We ran HSE06 on Al1 As3 B2 In1 P1 (Cm, monoclinic) and found that its harmonic average of the effective mass of holes over crystal directions is 0.258 m0 and its enthalpy of mixing ΔH_mix from the Cm end members B2Al2PAs3 and B2In2PAs3 is 3.935 meV per atom.
We ran r2SCAN on C1 Ge1 Si4 (Imm2, orthorhombic) and found that its mass per unit volume is 3.252 g/cm^3, its avg. NN distance r_NN is 2.176 Å, its lattice constant a is 3.595 Å, its b lattice parameter is 3.606 Å, its unit-cell edge length c is 15.52 Å and its mean C-site bond distance (CN = 4) is 2.057 Å.
We ran PBEsol on Al2 B2 Ga1 N5 (Cm, monoclinic) and found that its electron effective mass is 0.41 m0.
We ran mBEEF on Cu1 In1 (Cmcm, orthorhombic) and found that its density of states N(E) averaged over approximately E_F ± 0.2 eV is 0.335 states/eV per atom and its mean carrier speed at the Fermi energy is 10.99 10⁵ m/s.
We ran r2SCAN on ordered ZnS0.25Se0.75 (P3m1, trigonal) (-1.5% biaxial strain in the (0001) plane, other dimensions held) and found that its avg. NN distance r_NN is 2.383 Å, its minimum first-shell coordination distance d_min of S is 2.321 Å and its distance from S to its farthest first-shell neighbor is 2.359 Å.
When La6Ge2Se3S (C2) is calculated with PET-OMAD-S (machine-learned potential), the average volume per atom is 28 Å³ per atom.
When Mn2 O6 Zr1 (P-31m, trigonal) (at 2.5 GPa) is calculated with HSE06 (remark: not the ground state), the computed energy band gap is 3.6 eV.
We ran r2SCAN+SOC on Sr2AuIn3 (Cm) and found that its ΔH_f is -0.7 eV/atom.
We ran r2SCAN on Au1 Ba2 Cl1 O2 (R-3m, rhombohedral) (+2% biaxial strain in the (11-20) plane) and found that its unit-cell edge length c is 29.57 Å, its mass per unit volume is 5.623 g/cm^3, its avg. NN distance r_NN is 2.419 Å, its minimum first-shell coordination distance d_min of Cl is 3.358 Å, its distance from Cl to its farthest first-shell neighbor is 3.885 Å and its lattice strain Δd/d_0 of the (11-20) planes is -1.953 %.
We ran PBEsol on magnesite (MgCO3) (at 5 GPa) and found that its elastic constant C33 is 173.9 GPa, its elastic constant C44 is 65.69 GPa, its ν (Hill average) is 0.269, its longitudinal wave speed c_L in a polycrystal is 8.687 km/s, its transverse sound velocity v_t of the polycrystalline aggregate is 4.886 km/s and its θ_D from the mean sound velocity is 780.8 K. Experimentally, MgCO3 (R-3c) at ambient pressure has a C33 of 157 GPa (Brillouin scattering), a C44 of 59.7 GPa (Brillouin spectroscopy) and a Debye temperature of 746.8 K (single crystal, 298 K, from elastic constants, Hill average from single-crystal elastic constants, ultrasonic pulse). Experimentally, MgCO3 (magnesite, R-3c) at ambient pressure has a Poisson's ratio of 0.247, a longitudinal speed of sound of 8.2 km/s and a transverse speed of sound of 4.75 km/s.
When F1 Mg1 O4 P1 Sr1 (C2/c, monoclinic) is calculated with HSE06, the electron effective mass is 0.46 m0.
When Sc1 Sn1 Y1 (P4/nmm, tetragonal) is calculated with PBEsol, the ΔH_f is -0.7 eV/atom.
We ran HSEsol on Al1 Ru1 Ta1 (Imma, orthorhombic) (remark: without LO-TO splitting) and found that its highest phonon wavenumber at q = 0 (without LO–TO splitting) is 528 cm-1.
When Ba2Mg2Al5Ga (C222) is calculated with LDA, the ΔH_f is -0.3 eV/atom.
When Bi1 Li3 S4 (I-42m, tetragonal) is calculated with r2SCAN, the average volume per atom is 22 Å³ per atom.
When Ti2Ta (Cmcm) is calculated with LDA (remark: doubtful: it includes the strain energy of another functional's geometry), the ΔH_f is 0.1 eV/atom.
We ran PET-MAD-S 1.6+D3(BJ) (machine-learned potential) on Ag2 Br6 Te1 (R-3, rhombohedral) and found that its average volume per atom is 29 Å³ per atom.
When Nb6 Ta1 Zn1 (I4/mmm, tetragonal) is calculated with SG4, the computed energy band gap is 0.0 eV.
We ran optPBE-vdW on Ga1 P1 Sc2 (Cmcm, orthorhombic) (-1% biaxial strain in the (001) plane) and found that its density of states N(E) averaged over approximately E_F ± 0.2 eV is 0.546 states/eV per atom, its strain energy E_s is 1.725 meV per atom and its mean in-plane stress (negative in compression) is -1.487 GPa.
We ran r2SCAN on B5N4As (I-4) and found that its computed energy band gap is 3.5 eV.
We ran r2SCAN on Cd2 La3 (I4/mmm, tetragonal) (remark: without LO-TO splitting) and found that its highest phonon wavenumber at q = 0 (without LO–TO splitting) is 100 cm-1.
When Sc4SiGeS2 (I-4m2) (on the lattice of Y4SiGeS2) is calculated with r2SCAN, the avg. NN distance r_NN is 2.820 Å and the mean Sc-site bond distance (CN = 6) is 2.860 Å.
We ran WC on Al1 Co3 Cu1 W1 (I4/mmm, tetragonal) and found that its density of states N(E) averaged over approximately E_F ± 0.4 eV is 0.981 states/eV per atom, its spin polarisation of the electronic states near the Fermi level is -22.93 % and its largest local magnetic moment (spin contribution) is 0.667 Bohr magnetons.
We ran MACE-MPA-0 (machine-learned potential) on La4 Se3 Sn1 (I4/mmm, tetragonal) (remark: without LO-TO splitting) and found that its highest phonon wavenumber at q = 0 (without LO–TO splitting) is 157 cm-1.